Calculated properties

When tetragonal Ag2Au3Zn [#123] is calculated with r2SCAN+rVV10, the DOS within ~0.2 eV of E_F is 0.261 states/eV per atom.
We ran HSE06 hybrid DFT on monoclinic Y4N2BrCl5 [#8] and found that its electron effective mass is 1.58 m_e.
When CdZn3O4 [P-4m2] (+1% uniaxial strain along [001]) is calculated with HSE06 hybrid DFT, the a-axis lattice constant is 3.291 angstrom, the lattice constant c is 9.547 angstrom, the ρ is 5.984 g/cc, the avg. NN distance r_NN is 2.011 angstrom, the min. Zn–1NN distance is 1.987 angstrom and the distance from zinc to the furthest atom in its first coordination sphere is 1.988 angstrom.
Experimentally, BaSnO3 (Pm-3m) has a volume of 13.87 Å³/atom (diffraction). We ran r2SCAN meta-GGA on rhombohedral BaSnO3 [#148] and found that its volume per atom is 16 A^3/atom.
In experiments on Rh (Fm-3m), the volume is 13.75 Å³/atom (diffraction). When tetragonal Rh [#139] is calculated with GFN1-xTB (tight binding), the volume per atom is 15 A^3/atom.
We ran HSE06 hybrid DFT on orthorhombic HgZn2Se3 [#44] and found that its calculated energy band gap is 1.4 eV.
When ilmenite-type ZnGeO3 (biaxially strained by +1.5% in the (11-20) plane) is calculated with r2SCAN meta-GGA, the ΔE vs. the undeformed cell is 4.398 meV atom⁻¹ and the average in-plane stress (σ_xx + σ_yy)/2 (tensile > 0) is 4.603 GPa.
We ran r2SCAN meta-GGA on Cd3ZnSe3Te [Pm] and found that its electron effective mass is 0.10 m_e.